Calculated properties

With HSE06, we obtain for the hexagonal InAuHf (11-20) surface in #187 (9.3 Å slab) a calculated band-gap energy of 0.0 eV.
Calculations on the monoclinic AlGa4P4Sb (010) surface in #8 (3.9 Å slab) with PBEsol yield a calculated band-gap energy of 1.7 eV.
Calculations on triclinic Bi3Sb2Se2 in #2 with WC yield a calculated band-gap energy of 0.0 eV.
Calculations on the hexagonal In3PdCa3Ge2 (10-10) surface in #189 (12.6 Å slab) with HSE06 yield a calculated band-gap energy of 0.0 eV.
Calculations on Al3InGe4O14 in R-3m with r²SCAN yield a calculated band-gap energy of 3.0 eV.
Calculations on the orthorhombic Zn6Ni5Mn (001) surface in #71 (16.9 Å slab) with HSE06 yield a calculated band-gap energy of 0.0 eV.
Calculations on cubic K4I3Cl in #221 with r²SCAN yield a calculated band-gap energy of 4.7 eV.
Calculations on the monoclinic InZnAgSe3 (010) surface in #8 (4.1 Å slab) with PBEsol yield a calculated band-gap energy of 1.4 eV.
With HSEsol, we obtain for the tetragonal ZnIr5W4 (110) surface in #123 (7.8 Å slab) a calculated band-gap energy of 0.0 eV.
Calculations on Ba3As2S8 in P-3m1 with PBE0-1/3 yield a calculated band-gap energy of 3.6 eV.
Calculations on hexagonal MoTe2 in #187 with HISS+SOC yield a calculated band-gap energy of 1.1 eV. Experiment gives MoTe2 (2H) a band gap of 1.0 eV (indirect).
With LDA, we obtain for the (100) surface of ZrTiO4 in P-421m (7.1 Å film) a calculated band-gap energy of 2.6 eV. Measurements on bulk ZrTiO4 (alloy, Pbcn) find a band gap of 3.65 eV (diffuse reflectance at room temperature).